Calculated properties

crystal; space group; method; V/N [A^3/atom]; observed
monoclinic Sc2Zr2O7; #12; r2SCAN meta-GGA; 14.7; -
rhombohedral Sr4V4O11; #166; r2SCAN meta-GGA; 13.1; -
tetragonal Sr8Sb4OF2; #139; r2SCAN+rVV10; 31.9; -
tetragonal RaMn2P2; #139; r2SCAN meta-GGA; 22.2; -
hexagonal Zr5NiSn3; #193; r2SCAN meta-GGA; 21.1; -
Ca3ZnO4; R-3c; r2SCAN meta-GGA; 13.2; -
monoclinic ScO2; #12; r2SCAN meta-GGA; 10.5; -
orthorhombic KCu2TaSe4; #40; r2SCAN meta-GGA; 26.3; volume = 25.52 Å³/atom (diffraction)
orthorhombic Y2SbSe; #59; r2SCAN meta-GGA; 26.9; -
ZnTi2VN2; P63/mmc; r2SCAN meta-GGA; 11.7; -
La(CN2)Cl; P21/m; HSE06 hybrid DFT; 16.0; volume = 15.92 Å³/atom (diffraction)
Mg2Ni3Si Laves phase; -; r2SCAN meta-GGA; 12.9; -
tetragonal Pb2ZrTiO6; #99; r2SCAN+rVV10; 13.6; -
LaIrGeSi2; I4mm; r2SCAN meta-GGA; 18.8; -
orthorhombic Ba3Ag3Cd8; #71; r2SCAN meta-GGA; 27.0; -
hexagonal Er5Ge3C; #193; r2SCAN meta-GGA; 21.5; -